{"formula": "AsBrCl7", "sg": "P-1", "xc": "r²SCAN+rVV10", "magnetization M [μB per atom]": 0.00}
{"formula": "Tl4BaSe3", "sg": "I4/mcm", "xc": "HSE06+D3", "magnetization M [μB per atom]": 0.00}
{"formula": "Na2La2V3O10", "sg": "I4/mmm", "xc": "r²SCAN+U", "magnetization M [μB per atom]": 0.00}
{"formula": "Pt2AcO4", "sg": "I41/a", "xc": "GGA-PBEsol", "magnetization M [μB per atom]": 0.00}
{"formula": "Co(OH)2", "sg": "Fdd2", "xc": "r²SCAN", "magnetization M [μB per atom]": 0.00}
{"formula": "KEuAlNbO6", "sg": "P1", "xc": "r²SCAN", "remark": "the magnetic order is undecided", "magnetization M [μB per atom]": 0.60}
{"formula": "MgNiO2", "sg": "P2/m", "xc": "r²SCAN+U", "magnetization M [μB per atom]": 0.00}
{"formula": "BiMn3Cr4O12", "sg": "Im-3", "xc": "r²SCAN+U", "remark": "the magnetic order is undecided", "magnetization M [μB per atom]": 1.20}
{"formula": "MgNi(CN2)2", "sg": "Pnnm", "xc": "r²SCAN+rVV10", "magnetization M [μB per atom]": 0.00}
{"formula": "Zr5Sn3Ge", "sg": "P63/mcm", "xc": "r²SCAN", "magnetization M [μB per atom]": 0.00}
{"formula": "CrNiAs", "sg": "Pnma", "xc": "GGA-PBE", "magnetization M [μB per atom]": 1.00, "measured": "CrNiAs (P-62m): saturation moment per atom = 0.3713 μB (powder, 4.2 K, SQUID magnetometry)"}
{"formula": "tetragonal spinel CoMn2O4", "xc": "r²SCAN+U", "remark": "the magnetic order is undecided", "magnetization M [μB per atom]": 0.00, "measured": "CoMn2O4 (spinel): saturation moment per atom = 0.014 μB (4 K)"}
{"formula": "TcO3", "sg": "Pmmm", "xc": "r²SCAN", "magnetization M [μB per atom]": 0.00}
{"formula": "kusachiite (Bi2CuO4)", "xc": "r²SCAN", "magnetization M [μB per atom]": 0.00}
{"formula": "Hf3Ta2N4", "sg": "P63/mmc", "xc": "r²SCAN", "magnetization M [μB per atom]": 0.00}
{"formula": "BiBr3", "sg": "P42/m", "xc": "r²SCAN+D4", "magnetization M [μB per atom]": 0.00}
{"formula": "CeNiSn", "sg": "Pnma", "xc": "GGA-PBE", "magnetization M [μB per atom]": 0.00}
{"formula": "NpAl2", "sg": "Fd-3m", "xc": "r²SCAN", "magnetization M [μB per atom]": 0.00, "measured": "saturation moment per atom = 0.4033 μB (bulk magnetization)"}
{"formula": "Cs2AgVS4", "sg": "Fddd", "xc": "GGA-PBE", "magnetization M [μB per atom]": 0.00}
{"formula": "RbBF4", "sg": "I-4", "xc": "HSE", "magnetization M [μB per atom]": 0.00}
{"formula": "Ca3MnAgBi3", "sg": "Cc", "xc": "r²SCAN+rVV10", "magnetization M [μB per atom]": 0.00}
{"formula": "TlOF", "sg": "Pca21", "xc": "r²SCAN", "magnetization M [μB per atom]": 0.00}
{"formula": "NaGe3P3", "sg": "Pmc21", "xc": "r²SCAN", "magnetization M [μB per atom]": 0.00}
{"formula": "Ti2V4H13", "sg": "Amm2", "xc": "GGA-PBEsol", "magnetization M [μB per atom]": 0.00}